{"formula": "CoNb6", "sg": "I4/mmm, tetragonal", "xc": "SevenNet-l3i5 (machine-learned potential)", "remark": "without LO-TO splitting", "highest phonon wavenumber at q = 0 (without LO–TO splitting) [cm-1]": 210}
{"formula": "Ni2AuAl", "sg": "F-43m", "xc": "MACE-MPA-0 (machine-learned potential)", "remark": "without LO-TO splitting", "highest phonon wavenumber at q = 0 (without LO–TO splitting) [cm-1]": 257}
{"formula": "C6H6N2O2", "sg": "Pna21, orthorhombic", "xc": "PET-OMat-S+D3(BJ) (machine-learned potential)", "remark": "without LO-TO splitting", "highest phonon wavenumber at q = 0 (without LO–TO splitting) [cm-1]": 3352}
{"formula": "Mo2CrNbN4", "sg": "P-3m1, trigonal", "xc": "PBEsol", "remark": "without LO-TO splitting", "highest phonon wavenumber at q = 0 (without LO–TO splitting) [cm-1]": 617}
{"formula": "MnMoO4", "sg": "C2/c, monoclinic", "experimental value": "MnMoO4 (C2/m): highest zone-centre phonon 944 cm⁻¹ (powder, Raman spectroscopy)", "xc": "rVV10", "remark": "not the ground state; without LO-TO splitting", "highest phonon wavenumber at q = 0 (without LO–TO splitting) [cm-1]": 810}
{"formula": "ordered ZrS1.5Se0.5", "sg": "C2/m, monoclinic", "xc": "PET-MAD-S 1.6+D3(BJ) (machine-learned potential)", "remark": "without LO-TO splitting", "highest phonon wavenumber at q = 0 (without LO–TO splitting) [cm-1]": 328}
{"formula": "Co5Al4Sn", "sg": "P4/mmm, tetragonal", "xc": "PBEsol", "remark": "without LO-TO splitting", "highest phonon wavenumber at q = 0 (without LO–TO splitting) [cm-1]": 415}
{"formula": "Cd3Mg2S3Te2", "sg": "I-4m2, tetragonal", "xc": "PBEsol", "remark": "without LO-TO splitting", "highest phonon wavenumber at q = 0 (without LO–TO splitting) [cm-1]": 322}
{"formula": "TiAlTa2O8", "sg": "I-4, tetragonal", "xc": "SevenNet-l3i5 (machine-learned potential)", "remark": "without LO-TO splitting", "highest phonon wavenumber at q = 0 (without LO–TO splitting) [cm-1]": 729}
{"formula": "RhFe3", "sg": "Pmmn", "xc": "PBEsol", "remark": "doubtful; without LO-TO splitting", "highest phonon wavenumber at q = 0 (without LO–TO splitting) [cm-1]": 308}
{"formula": "Pt3Zn4", "sg": "R-3m", "xc": "HSE06", "remark": "without LO-TO splitting", "highest phonon wavenumber at q = 0 (without LO–TO splitting) [cm-1]": 214}
{"formula": "PdAgCu3", "sg": "C2/c, monoclinic", "xc": "EAM (force field)", "remark": "without LO-TO splitting", "highest phonon wavenumber at q = 0 (without LO–TO splitting) [cm-1]": 230}
{"formula": "ZrHf2N", "sg": "P4/nmm, tetragonal", "xc": "PBEsol", "remark": "without LO-TO splitting", "highest phonon wavenumber at q = 0 (without LO–TO splitting) [cm-1]": 518}
{"formula": "WMo6", "sg": "C2/m, monoclinic", "xc": "PET-OMat-S (machine-learned potential)", "remark": "without LO-TO splitting", "highest phonon wavenumber at q = 0 (without LO–TO splitting) [cm-1]": 246}
{"formula": "TaMnIrNi", "sg": "Pmmm", "xc": "PBEsol", "remark": "without LO-TO splitting", "highest phonon wavenumber at q = 0 (without LO–TO splitting) [cm-1]": 258}
{"formula": "NbMn2S6", "sg": "C2/m, monoclinic", "xc": "r2SCAN+rVV10", "remark": "without LO-TO splitting", "highest phonon wavenumber at q = 0 (without LO–TO splitting) [cm-1]": 393}